Simulation summary

When PdSi2 in I4/mcm, no. 140 is calculated with SevenNet-0 (machine-learned potential), the atomic volume is 14.9 Å3/atom.
We ran GGA-PBE on MgCdSSe in P3m1 (-2.4% biaxial strain in the (10-10) plane) and found that its atomic volume is 25.7 Å3/atom.
When GaInY2O6 in P-3m1, no. 164 is calculated with MACE-MPA-0 (machine-learned potential), the atomic volume is 14.5 Å3/atom.
We ran GGA-PBEsol on alpha-CsCl in Pm-3m, no. 221 and found that its atomic volume is 32.2 Å3/atom. In the lab, it shows a volume of 35.04 Å³/atom (diffraction).
We ran vdW-DF-cx on TaGe in P63/mmc, no. 194 (relaxed at 4 GPa from wurtzite) and found that its atomic volume is 20.9 Å3/atom.
We ran AM05 on ordered W0.5Mo0.5N in P-3m1, no. 164 (under an applied pressure of 4 GPa) and found that its atomic volume is 9.7 Å3/atom.
When zinc-blende GaN in F-43m, no. 216 (under an applied pressure of 3 GPa) is calculated with GGA-PBEsol, the atomic volume is 11.7 Å3/atom. Experimentally, GaN (P63mc) at ambient pressure has a volume of 11.52 Å³/atom (diffraction).
We ran r²SCAN on fcc Rh and found that its atomic volume is 14.0 Å3/atom. When Rh (Fm-3m) is measured, the volume is 13.75 Å³/atom (diffraction).
We ran rigid-ion Morse (force field) on SnAl2O5 in Cmcm, no. 63 and found that its atomic volume is 10.8 Å3/atom.
When ordered Hf0.4Zr0.6O2 in R-3m, no. 166 is calculated with SevenNet-0 (machine-learned potential), the atomic volume is 11.2 Å3/atom.
When Al2NiRu in P4/mmm, no. 123 (ε_biax = -1% in the (110) plane) is calculated with GGA-PBEsol, the atomic volume is 12.3 Å3/atom.
We ran PET-MAD-S 1.6 (machine-learned potential) on CuAu-ordered InCuTe2 (under an applied pressure of 2 GPa) and found that its atomic volume is 29.2 Å3/atom. As measured, InCuTe2 (I-42d) at ambient pressure has a volume of 29.33 Å³/atom (diffraction).
We ran MACE-MPA-0 (machine-learned potential) on Sc3PO7 in R3m, no. 160 and found that its atomic volume is 13.5 Å3/atom.
We ran PET-OMat-S (machine-learned potential) on Pt3Ni3Ge2Si in Pm (-3% biaxial strain in the (001) plane) and found that its atomic volume is 13.5 Å3/atom.
We ran GGA-PBE on WC-type WN (under an applied pressure of 10 GPa) and found that its atomic volume is 10.1 Å3/atom. In the lab, WN (P-6m2) at ambient pressure shows a volume of 10.23 Å³/atom (diffraction).
We ran MACE-MPA-0 (machine-learned potential) on TaTiSi4 in Amm2, no. 38 (ε_biax = -0.75% in the (001) plane) and found that its atomic volume is 14.3 Å3/atom.